GGA-PBEsol run on ordered PdGe0.5Si0.5 [Cm], in the unit cell of Ni2GeSi finished: theoretical energy band gap = 0.00 eV
GW (G0W0 from PBEsol) run on ordered ZnS0.75Se0.25 [P3m1] finished: theoretical energy band gap = 2.67 eV
optB86b-vdW run on ordered SnS0.25Se0.75 [Pmmm] (remark: doubtful: so small a gap may close between the k-points) finished: theoretical energy band gap = 0.06 eV [lab value: SnS0.25Se0.75 (alloy, Pnma): band gap 0.94 eV (300 K)]
GGA-PBE run on Ge3Hf3N8 [R-3m] finished: theoretical energy band gap = 0.00 eV
r²SCAN run on Pt3Co3Fe2 [Fmmm], in the unit cell of Fe2Co3Ni3 finished: theoretical energy band gap = 0.00 eV
DFT-LDA run on CuCeCaO4 [Aem2] finished: theoretical energy band gap = 0.00 eV
DFT-LDA run on Sn3Mg5Na2 [I4/mmm] finished: theoretical energy band gap = 0.00 eV
r²SCAN run on VNF [Cmmm], in the unit cell of NbNF finished: theoretical energy band gap = 0.00 eV
HSE run on hexagonal Li3P [P63/mmc], +1% biaxial strain in the (11-20) plane, other dimensions held finished: theoretical energy band gap = 1.38 eV
GW (G0W0 from PBE) run on strontium dichloride [Pnnm], in the unit cell of CaCl2 finished: theoretical energy band gap = 8.12 eV [lab value: unstrained SrCl2 (Fm-3m): band gap 7.5 eV]
HSE06@PBE run on InGa5N6 [P3m1], biaxially strained by +1% in the (0001) plane, cell otherwise fixed finished: theoretical energy band gap = 1.90 eV
vdW-DF-cx run on ordered Hf0.25Ti0.75Si0.5Ge0.5 [Pm], at p = 1.5 GPa finished: theoretical energy band gap = 0.00 eV
HSE06@PBE run on ordered Ga0.25Al0.75As [Pm], strained +1.5% in shear between [001] and [100] finished: theoretical energy band gap = 1.74 eV [lab value: unstrained Ga0.25Al0.75As (alloy, F-43m): band gap 2.0 eV (300 K, indirect, Schottky barrier photoresponse)]
HSE06@PBE run on Zn3As2S2Cl8 [C2/m] finished: theoretical energy band gap = 3.53 eV
HSE run on PbTl2O3 [Cmcm], in the unit cell of Cs2PbO3 finished: theoretical energy band gap = 1.41 eV
rSCAN run on Co3PdSi4 [R3] finished: theoretical energy band gap = 0.00 eV
DFT-LDA run on lead metastannate [P4mm] finished: theoretical energy band gap = 1.12 eV [lab value: PbSnO3 (Fd-3m): band gap 2.8 eV (powder, UV-vis diffuse reflectance)]
DFT-LDA run on Ni3PtGe4 [Pmc21], uniaxially strained by +4.5% along [100], zero transverse strain finished: theoretical energy band gap = 0.00 eV
HSE run on InB2N3 [P63/mcm] finished: theoretical energy band gap = 3.52 eV
PBEsol0 run on Cd2AsCl [P3m1] finished: theoretical energy band gap = 0.61 eV
revPBE run on AgCoSi2 [Pmc21] finished: theoretical energy band gap = 0.00 eV
PBEsol0 run on Al4As3Sb [Pmm2], -0.8% biaxial strain in the (100) plane finished: theoretical energy band gap = 2.26 eV
GGA-PBEsol run on Ru3LaGeSi [P-6c2] finished: theoretical energy band gap = 0.00 eV
PBE0@PBE run on SnGe5 [P21] (remark: doubtful: the step to a band edge, which was taken from another method's bands, may not hold here) finished: theoretical energy band gap = 1.22 eV
PBE+D3 run on ordered GaSe0.5S0.5 [P-6m2] finished: theoretical energy band gap = 1.01 eV
GGA-PBEsol run on Cr4S3Se3 [R3], -0.8% uniaxial strain along [0001] finished: theoretical energy band gap = 0.21 eV
DFT-LDA run on BeCd3S3Se [R3m], strained +1.5% in shear between [1-100] and [11-20] finished: theoretical energy band gap = 1.26 eV
GGA-PBEsol run on spinel copper thiochromite, at p = 1.5 GPa finished: theoretical energy band gap = 0.00 eV [lab value: CuCr2S4 (spinel, Fd-3m) at ambient pressure: band gap 0 eV (metallic, no gap)]
GGA-PBEsol run on SnHfC2 [Cm], strained +3% in shear between [010] and [001] finished: theoretical energy band gap = 1.66 eV
r2SCAN0 run on TiSi3C4 [P3m1] finished: theoretical energy band gap = 2.40 eV
GGA-PBEsol run on niobia [Pmm2], (010) in-plane biaxial strain of -0.8% finished: theoretical energy band gap = 1.34 eV [lab value: unstrained Nb2O5 (U3O8 type): band gap 3.3 eV]
BLYP run on NbTaCN [P4/mmm], (100) in-plane biaxial strain of -1.2% finished: theoretical energy band gap = 0.00 eV